Computed values

Ni2AgCuAl2 [No. 38], +1.2% isotropic strain within the (001) plane | PET-MAD-S 1.6 (machine-learned potential) | volume: 15.3 Å³/atom
LuVAg [No. 42] | MACE-MPA-0 (machine-learned potential) (remark: doubtful: it relaxed to a cell whose proportions differ from the given one's by over 8%) | elastic Debye temperature: 231.4 K
VPb2 [No. 180] | revTPSS | density of states within about 0.2 eV of the Fermi level: 0.684 states/eV per atom | spin polarisation near the Fermi level: 4.37 % | largest spin moment on one atom: 1.464 μB
Sb4S3Se3 [Pmc21], +3.6% uniaxial strain along [001] | PBE+D3(BJ) | hole mass (harmonic mean over directions): 0.591 m_e | energy relative to the unstrained cell: 3.063 meV/atom | uniaxial stress, positive in tension: 1.059 GPa
ordered Sc0.75Ga0.25N [No. 65] | LDA | lowest optical phonon at the zone centre (negative if imaginary): 100.7 cm⁻¹
BiSb3Se3Te3, nanosheet | r2SCAN | formation energy: -0.21 eV/atom
In2BSb3 [P-3m1] | PBEsol | formation energy: 0.34 eV/atom
alpha-titanium [No. 194], [0001], [1-100] shear strain component = +3.6% | MEAM (force field) | lowest optical phonon at the zone centre (negative if imaginary): 170.0 cm⁻¹
matlockite-type BaFCl, [110] axis strained by +1%, remaining dimensions unchanged | HSE06@PBE | computed band gap: 6.88 eV
Cu2FeGeS4 [I-42m], +1.6% uniaxial strain along [001] | SevenNet-0 (machine-learned potential) (remark: not the ground state) | volume: 18.8 Å³/atom; vs experiment: unstrained Cu2FeGeS4 (I-42m): volume 18.63 Å³/atom (diffraction)
1T-titanium diselenide [No. 164] | rev-vdW-DF2 | volume: 21.4 Å³/atom; vs experiment: volume 21.80 Å³/atom (diffraction)
YSc2N3 [No. 164], under uniaxial strain of -1.6% in the [1-100] direction | PBE | lattice constant a: 3.254 Å | lattice constant c: 8.076 Å | density: 4.904 g/cm³ | mean distance to the nearest neighbour: 2.286 Å | shortest distance from Y to its first shell of neighbours: 2.373 Å | longest distance from Y to its first shell of neighbours: 2.387 Å